First-principles data

Crystal	Symmetry	Case	Functional	Remark	Result	measured
Y4Se3S	Pm-3m	-	PET-OMAD-S (machine-learned potential)	-	enthalpy of formation -1.92 eV per atom	-
tantalum titanium carbide TaTiC	R3m	using the ZrTiC cell parameters	DFT (PBE)	-	electronic density of states near the Fermi level (within about 0.2 eV) 0.749 states/eV per atom; average electron speed at the Fermi level 3.399 10⁵ m/s	-
Ir3Si	Pm-3m	-	AM05	-	electronic density of states near the Fermi level (within about 0.2 eV) 0.934 states/eV per atom; average electron speed at the Fermi level 3.000 10⁵ m/s	-
magnesium zinc oxide MgZn2O3	P3m1	+1.5% [0001] uniaxial strain, lateral dimensions fixed	PBE0	-	calculated electronic band gap 3.63 eV	MgZn2O3 (alloy, P63mc): band gap 3.99 eV (film, optical transmission)
HfZrCO	P3m1	using the HfZrCN cell parameters	DFT (PBEsol)	-	calculated electronic band gap 0.00 eV	-
B11 TiCu	-	-1.2% isotropic strain within the (110) plane	DFT (PBE)	-	electronic density of states near the Fermi level (within about 0.2 eV) 0.611 states/eV per atom; average electron speed at the Fermi level 3.778 10⁵ m/s; strain energy per atom 4.039 meV atom⁻¹; avg. in-plane stress (+ = tension) -3.328 GPa	-
Ti2NbCN2	I4mm	-	SevenNet-l3i5 (machine-learned potential)	-	elastic stiffness coefficient c44 128.4 GPa; Poisson's ratio (Voigt–Reuss–Hill average) 0.262; polycrystalline longitudinal elastic wave velocity vl 8.680 km/s; aggregate shear-wave velocity VS 4.926 km/s; Debye temperature from elastic wave velocities 750.0 K	-
rubidium azide	P4/mmm	-	r2SCAN+D3(BJ)	-	directionally averaged hole effective mass (harmonic mean) 2.143 mₑ	-
W-Mo-Pt compound WMo2Pt	P4/mmm	-	DFT (PBE)	-	electronic density of states near the Fermi level (within about 0.2 eV) 0.830 states/eV per atom; average electron speed at the Fermi level 5.843 10⁵ m/s	-
B1 titanium(IV) carbide	-	-	DFT (PBEsol)	-	electronic density of states near the Fermi level (within about 0.4 eV) 0.163 states/eV per atom; isotropically averaged Drude plasma energy 3.594 eV; product of resistivity and electron mean free path, averaged over directions 23.55 10⁻¹⁶ Ω m²	-
AlB2-type VB2	P6/mmm	+1.5% uniaxial strain along [11-20], other dimensions held	DFT (r2SCAN)	-	calculated electronic band gap 0.00 eV	unstrained VB2 (P6/mmm): band gap 0 eV (a metal, no gap)
Ag-Cu-Al compound AgCuAl2	P2/m	-	DFT (PBE)	-	compression modulus 99 GPa	-
calcite (calcium carbonate)	-	-	DFT-LDA	-	cell volume per atom 11.6 Å3/atom	volume 12.25 Å³/atom (297 K, diffraction)
dicalcium nitride hydride	R-3m	using the Sr2NH cell parameters	vdW-DF2	-	calculated smallest direct gap 2.325 eV	-
Ga4P3As	R3m	-	DFT (PBEsol)	-	elastic stiffness coefficient c33 167.4 GPa; elastic stiffness coefficient c44 44.86 GPa; Poisson's ratio (Voigt–Reuss–Hill average) 0.241; theoretical Vickers hardness (Hv, empirical model) 7.663 GPa; polycrystalline longitudinal elastic wave velocity vl 5.759 km/s; aggregate shear-wave velocity VS 3.366 km/s	-
ZnIn2	Fm-3m	-	DFT (PBEsol)	doubtful	average electron speed at the Fermi level 13.77 10⁵ m/s	-